First-principles data

Crystal	Symmetry	Case	lab value	Theory	Volume [Å³ per atom]
Ba2Mg0.25Zn0.75TeO6	Fm-3m	configurationally random alloy	-	DFT-r2SCAN	13.5
LuNiBC	P4/nmm	-	-	DFT-r2SCAN	11.3
MgSe0.489S0.511	F-43m	random alloy	-	r2SCAN+rVV10	24.2
Ba2PtSi	R3m	-	-	r2SCAN+rVV10	36.3
Y6WO12	R-3	-	volume = 13.45 Å³/atom (diffraction)	DFT-r2SCAN	13.5
La3Ir0.25Ta0.75O7	Cmcm	configurationally random alloy	-	DFT-r2SCAN	14.9
CdSn0.25Ge0.75As2	I-42d	configurationally random alloy	-	r2SCAN+rVV10	25.7
NpMn2Si2	I4/mmm	-	-	DFT-r2SCAN	17.0
Nb0.75Ti2.25B4	Immm	configurationally random alloy	-	DFT-r2SCAN	9.9
NiSnO3	R3c	-	-	r2SCAN+U	11.0
Y4ZrN5	I4/m	-	-	DFT-r2SCAN	14.0
SnAsTe3	R3m	-	-	r2SCAN+rVV10	29.9
MgTe0.622Se0.378	F-43m	configurationally random alloy	-	r2SCAN+rVV10	30.4
Lu(OH)2Br	P21/m	-	-	r2SCAN+rVV10	12.1
RbBi5Te8	C2/m	-	-	r2SCAN+rVV10	37.7
BiAlO3	R-3	-	-	r2SCAN+rVV10	14.1
Ba3SrRu2O9	C2/c	-	-	DFT-r2SCAN	15.6
Mg0.75Zn0.25WO4	P2/c	configurationally random alloy	-	DFT-r2SCAN	10.9
Sr6Cr2RuO12	C2/m	-	-	DFT-r2SCAN	13.2
InP0.889As0.111	F-43m	configurationally random alloy	-	r2SCAN+rVV10	25.8
Mo2SeS3	P3m1	-	-	r2SCAN+rVV10	18.7
LuV0.25Mn0.75O3	Pnma	configurationally random alloy	-	r2SCAN+U	11.0
Al7BN8	Cm	-	-	DFT-r2SCAN	9.8
LaRhGe2	Cmcm	-	-	DFT-r2SCAN	20.7